Simulation summary

With DFT-HSE06, we obtain for KAlSTe (space group No. 24) (lattice fixed to that of AgAlSTe) a calculated bandgap energy of 3.29 eV.

With WC, we obtain for ordered PbMg₃Se₂Te₁.₅S₀.₅ (space group No. 42) a calculated bandgap energy of 1.24 eV.

With DFT (LDA), we obtain for ordered HfZrCSe₀.₅S₀.₅ (space group No. 156) (ordered P3m1 structure with 5% unlike-atom pairs) a calculated bandgap energy of 0.00 eV.

With HISS, we obtain for TaW₄Mo₄ (space group No. 139) a calculated bandgap energy of 0.00 eV.

Calculations on ordered Mg₀.₂₅Zn₀.₇₅Se (space group No. 115) (lattice fixed to that of CdZn₃Se₄) with PBEsol+U yield a calculated bandgap energy of 1.46 eV.

Calculations on Ru₃AlCo₃ (space group No. 160) with BEEF-vdW (remark: not the ground state) yield a calculated bandgap energy of 0.00 eV.

With DFT-HSE06, we obtain for Ag₃Sn₂Sb (space group No. 123) (lattice fixed to that of Cu₃Sn₂Sb) a calculated bandgap energy of 0.00 eV.

Calculations on CsSiN (space group No. 129) with r2SCAN-L yield a calculated bandgap energy of 2.61 eV.

Calculations on LiNb₁₃O₃₃ (space group No. 12) with HISS yield a calculated bandgap energy of 3.95 eV.

Calculations on LiAgAlInS₄ (space group No. 82) ([001]–[100] shear strain: +2.25%) with GW (G₀W₀@HSE06) yield a calculated bandgap energy of 3.55 eV.

In the lab, AgBi3S5 (C2/m) shows a band gap of 0.6 eV (polycrystal, 295 K, diffuse reflectance absorption edge). Calculations on AgBi3S5 (space group C2/m) with DFT-PBEsol yield a calculated bandgap energy of 0.36 eV.

With BEEF-vdW, we obtain for Cr₂Ru₃Al (space group No. 123) a calculated bandgap energy of 0.00 eV.